DFT results

At the DFT (PBEsol) level, an atomically thin sheet of SnCuO₂ (+0.8% uniaxial strain in its plane, at right angles to a shortest lattice vector) shows an energy relative to the unstrained structure of 0.302 meV per atom and a σ_2D (uniaxial, tensile positive) of 0.474 N/m.

At the PBE+D3(BJ) level, ordered W₀.₇₅Mo₀.₂₅S₂ (Imm2) (-1% uniaxial strain along [100]) shows a hole conductivity effective mass (directional harmonic mean) of 0.675 mₑ, an energy relative to the unstrained structure of 1.392 meV per atom and a uniaxial stress (tension positive) of -2.457 GPa.

According to optB88-vdW, 1T-titanium diselenide (P3̄m1) (at 1.5 GPa) has a minimum optical phonon frequency ω_min at the Γ point (imaginary modes negative) of 135.7 1/cm.

According to MACE-MPA-0 (machine-learned potential), RuCoGeAl (P4mm) has a polycrystalline shear modulus in the Voigt-Reuss-Hill approximation of 96.57 GPa, an E_Hill of 251.9 GPa, an elastic constant C11 of 348.1 GPa, an elastic constant C12 of 157.0 GPa, an elastic constant C13 of 138.3 GPa and an elastic constant C33 of 367.5 GPa.

According to PET-OMat-S (machine-learned potential), Mn₂ThSi₂ (I4/mmm) (remark: not the ground state) has a minimum optical phonon frequency ω_min at the Γ point (imaginary modes negative) of 137.3 1/cm.

At the GW (G₀W₀@LDA) level, MoSSe (P6̄m2) (+1.8% shear strain between [1-100] and [11-20]) (remark: doubtful) shows a calculated E_g of 1.02 eV. In experiments on MoSSe (P3m1), the optical gap is 1.68 eV (film, 1 layer, photoluminescence).

According to DFT (r2SCAN), Sn₃Si₅C₄Ge₄ (P3m1) (at 10 GPa) has a lattice constant a of 3.537 angstrom, a lattice parameter c of 24.05 angstrom, a mass density of 5.322 g/cm³, an average nearest-neighbor distance of 2.116 angstrom, a shortest bond length from C to its first coordination sphere of 1.865 angstrom and a maximum distance from C to its first-shell neighbors of 2.166 angstrom.

According to PBE+D3(BJ), ReMo₂WS₈ (P6̄m2) has a formation energy from the elements of -0.83 eV per atom.

At the DFT (PBEsol) level, Co2Ge (Pnma) (-2% biaxial strain in the (010) plane) shows a V/N of 10.9 Å³ per atom.

At the DFT (PBEsol) level, Sn₄ZnMgO₁₀ (Amm2) (-2% biaxial strain in the (001) plane) shows a m_e* of 0.25 mₑ.

According to PET-OMAD-S+D3(BJ) (machine-learned potential), Cu₄OS (P4̄3m) (-2% uniaxial strain along [111]) has an energy relative to the unstrained structure of -0.691 meV per atom and a uniaxial stress (tension positive) of 0.686 GPa.

According to PBE+D3(BJ), Hf₄S₆TeSe (Pm) has a mass density of 6.548 g/cm³, an average nearest-neighbor distance of 2.571 angstrom, a lattice constant a of 6.329 angstrom, a lattice parameter b of 3.651 angstrom, a lattice parameter c of 12.22 angstrom and an angle β between the conventional lattice vectors a and c of 91.44 deg.

At the DFT (PBEsol) level, aluminum nitride (AlN) (at 2.5 GPa) (remark: without LO-TO splitting) shows a highest Γ-point phonon frequency of 725 1/cm. In the lab, AlN (F-43m) shows a highest zone-centre phonon of 646 cm⁻¹ (film, infrared spectroscopic ellipsometry).

According to PBE+D3(BJ), SnCuMg₆ (Amm2) has an average DOS within approximately ±0.2 eV of the Fermi level of 0.358 states/eV per atom.

According to DFT (PBE), an atomically thin sheet of ReTaS₄ has an IP of 5.64 eV.

At the DFT (PBEsol) level, an atomically thin sheet of germanium (Ge) shows a calculated E_g of 0.00 eV.